Formula, Space group, Case, Functional, Calculated min. direct gap [eV], lab value
rhombohedral Li₈HfO₆, R3̄, "ε_biax = +3% in the (0001) plane, all other strains zero", HSEsol, 6.830, -
cubic CsRbO, F4̄3m, -0.5% (001) biaxial strain, GGA-PBE, 2.184, -
MoSSe, -, "two-dimensional crystal, -3% equibiaxial in-plane strain", HSE06@PBE, 2.087, -
Bi₃SbTe₆, -, "two-dimensional crystal, +3.2% equibiaxial in-plane strain", r²SCAN, 1.235, -
rhombohedral Sb₂STe₂, R3m, -, PBE+D3, 0.414, -
tetragonal ZnPb₃O₄, P4mm, uniaxially strained by -0.5% along [100], HSE06@PBE, 2.785, -
zinc-blende CuBr, -, +3% (001) biaxial strain, HSE, 1.234, "unstrained CuBr (γ, cubic, F-43m): band gap 3.08 eV (direct, at low temperature)"
Ge5Si3, P3m1, -, r²SCAN, 0.565, -
hexagonal AlBN₂, P6̄m2, pressurized to 4 GPa, GW (G0W0 from LDA), 3.478, -
monoclinic MgCdZnO₃, Cm, "ε_biax = +1.5% in the (001) plane, all other strains zero", HSE06@PBE, 2.260, -
rhombohedral Li₂TaAsO₆, R3, lattice fixed to that of Li₂TaNbO₆, revTPSS, 2.779, -
hexagonal MgSe, P6₃mc, -, HSE06@PBE, 3.436, "MgSe (zincblende, F-43m): band gap 4.0 eV"
GaN, -, lattice fixed to that of AlN, GW (G0W0 from PBE), 3.627, unstrained GaN (P63mc): band gap 3.39 eV (300 K)
rhombohedral ordered Ga₀.₅Al₀.₅As₀.₅Sb₀.₅, R3m, +1% (101̄0) biaxial strain, GGA-PBEsol, 0.272, -
MgAl2HfO6, P-3m1, -, mBJ, 3.528, -
ceria (CeO2), Fm-3m, +1% biaxial strain in the (111) plane, r2SCAN0, 4.725, "unstrained CeO2 (cubic fluorite, Fm-3m): smallest direct gap 3.27 eV (powder, UV-vis absorption)"
orthorhombic AlB₃N₄, Imm2, -, HSE06@PBE, 4.558, -
rhombohedral ordered SnS₁.₇₅Se₀.₂₅, R3m, "under uniaxial strain of +1.5% in the [11̄00] direction, other dimensions fixed", PBE0@PBE, 2.443, -
rhombohedral MgO, R3̄m, "ε_biax = +1.5% in the (0001) plane, all other strains zero", GGA-PBE, 3.705, "unstrained MgO (rock-salt, Fm-3m): band gap 8.0 eV (approximate value)"
monoclinic HgCd₅Se₅Te, Cm, -, HSE06@PBE, 0.943, -
GeSi3O8, P-4m2, -, r²SCAN, 5.577, -
orthorhombic HfGeO₄, Cmmm, -, PBE0@PBE, 4.163, -
Bi2SSeTe, -, sheet, HSE03, 1.621, -
orthorhombic ZnSiO₃, Pmn2₁, -, HSE, 4.440, -